We ran HSE06, as a correction to r²SCAN+rVV10 on the (0 0 1) surface plane of TiSn2O4 [P42/mbc] (remark: about 0.6 eV less on a face of like energy) and found that its ionization potential from the HSE06 hybrid functional is 5.54 eV and its EA (HSE06) is 3.62 eV.

We ran r2SCAN meta-GGA on the (101) surface of HfRhGe [Pnma] and found that its specific surface energy is 1.94 J/m^2.

We ran r2SCAN meta-GGA on Cu4Hg8Ga3RhS16 [I-4] and found that its volume is 21.9 Å^3/atom.

We ran r2SCAN meta-GGA on the (1 3 0) surface plane of Hf3ZnN [Cmcm] (remark: on (130), with the saddle 0.31 eV below the gas) and found that its r2SCAN activation energy for H2 dissociation from the gas phase is 0 eV.

We ran r2SCAN meta-GGA on B2 YCd [Pm-3m] and found that its volume is 26.1 Å^3/atom. Experiment gives it a volume of 25.72 Å³/atom (diffraction).

When ScInS3 [C2/m] is calculated with TASK, the calculated Eg,dir^TASK − Eg,fund^TASK is 0.30 eV.

We ran r²SCAN+U on Bi2MgMnO6 [P21/c] and found that its maximum local moment m_max is 2.60 μB, its magnetisation μ0M is 0.00 T and its ferromagnetic stabilization energy relative to the lowest competing magnetic order is -4 meV per magnetic atom.

We ran HSE06 hybrid DFT on wurtzite-derived Mg2SbN3 and found that its min[E_CB2(k) − E_CB1(k)] for k near the CBM (HSE06, up to 5 eV) is 2.49 eV.